Simulation summary

Crystal; Space group; Case; Method; Remark; Mean atomic volume [Å3/atom]; expt.
LaRuGa; P4/nmm; -; DFT-PBEsol; -; 22.1; -
vacancy-ordered double perovskite cesium tellurium iodide; -; pressurized to 1 GPa; DFT-r2SCAN; -; 43.5; -
rock-salt hafnium nitride; -; under biaxial strain of +2.4% in the (110) plane; PET-MAD-S 1.6 (machine-learned potential); -; 12.0; unstrained HfN (Fm-3m): volume = 11.53 Å³/atom (diffraction)
iridium oxide (IrO2); P42/mnm, no. 136; pressurized to 4.5 GPa; RPBE; -; 10.8; IrO2 (P42/mnm) at ambient pressure: volume = 10.68 Å³/atom (diffraction)
NaNCS; R3m, no. 160; -; DFT-PBEsol; -; 19.5; NaNCS (Pnma): volume = 19.36 Å³/atom (diffraction)
AlB2-type yttrium diboride; P6/mmm, no. 191; -; DFT-r2SCAN; -; 12.1; volume = 11.98 Å³/atom (diffraction)
hcp zinc; P63/mmc, no. 194; uniaxial strain ∥ [11-20]: +3.6%; DFT-r2SCAN; doubtful: the k-mesh, or the interpolation on it, may be too coarse; 14.4; unstrained Zn (P63/mmc): volume = 15.21 Å³/atom (diffraction)
titanium aluminide (TiAl); P2/m, no. 10; -; DFT (LDA); -; 15.3; -
hcp silver; -; pressurized to 1.5 GPa; EAM (force field); -; 16.9; Ag (P63/mmc) at ambient pressure: volume = 17.81 Å³/atom (diffraction)
TiHfCN; P3m1; -; DFT-PBEsol; -; 10.8; -
ordered Ga0.5In0.5N; R-3m, no. 166; -; DFT-PBEsol; -; 11.0; -
cubic barium chloride; -; -; revPBE+D3; -; 34.1; volume = 32.95 Å³/atom (diffraction)
Pt2Al3; P-3m1, no. 164; -; DFT-r2SCAN; -; 15.9; -
AuPd2In; P-3m1, no. 164; -; DFT (LDA); -; 16.2; -
ordered Ba0.25Sr0.75Cl2; Pm-3m, no. 221; -; DFT-PBE; -; 30.6; -
zinc-blende ZnS; F-43m, no. 216; -; DFT-r2SCAN; -; 19.6; volume = 19.78 Å³/atom (diffraction)
rock-salt TiC; Fm-3m; -; DFT-PBEsol; -; 9.9; volume = 10.13 Å³/atom (diffraction)
beta-PdCu; -; under biaxial strain of +1.2% in the (001) plane; SevenNet-0 (machine-learned potential); -; 13.7; unstrained PdCu (Pm-3m): volume = 13.34 Å³/atom (diffraction)
niobium (Nb); Im-3m, no. 229; pressurized to 1.5 GPa; DFT-PBEsol; -; 17.4; Nb (Im-3m) at ambient pressure: volume = 18.07 Å³/atom (diffraction)
LaZn5; P6/mmm; -; PET-OMat-S (machine-learned potential); -; 18.4; volume = 18.36 Å³/atom (296 K, diffraction)
TaWSi4; P4/mmm; -; PET-MAD-S 1.6 (machine-learned potential); -; 13.8; -
CuAgBr2; P4/mmm, no. 123; -; GFN1-xTB (tight binding); -; 22.7; -
delafossite YCuO2; R-3m; -; PBEsol+U; -; 15.1; -
NaCl-type lanthanum monotelluride; -; pressurized to 3 GPa; MACE-MPA-0 (machine-learned potential); -; 32.5; LaTe (Fm-3m) at ambient pressure: volume = 32.91 Å³/atom (diffraction)
RuRh3; Pm-3m; -; SCAN; -; 13.4; -
AlSb; F-43m; -; DFT-PBE; -; 30.3; volume = 28.86 Å³/atom (diffraction)
CaZn2P2; P-3m1; -1% uniaxial strain along [0001]; DFT-r2SCAN; -; 18.9; unstrained CaZn2P2 (P-3m1): volume = 19.31 Å³/atom (diffraction)
HgF2; Fm-3m; -1.6% uniaxial strain along [111]; PBE+D3(BJ); -; 14.6; unstrained HgF2 (Fm-3m): volume = 14.17 Å³/atom (diffraction)
ordered Ge0.5Si0.5C; R3m, no. 160; under biaxial strain of +3% in the (0001) plane; GFN1-xTB (tight binding); -; 12.8; -
zinc-blende GaN; F-43m; -; DFT-PBE; -; 11.9; GaN (P63mc): volume = 11.52 Å³/atom (diffraction)
AlB2-type zirconium diboride; -; under biaxial strain of -1% in the (10-10) plane; MACE-MPA-0 (machine-learned potential); -; 10.3; unstrained ZrB2 (P6/mmm): volume = 10.18 Å³/atom (diffraction)
BaMg2Sb2; P-3m1, no. 164; -; DFT-r2SCAN; -; 32.6; volume = 31.92 Å³/atom (diffraction)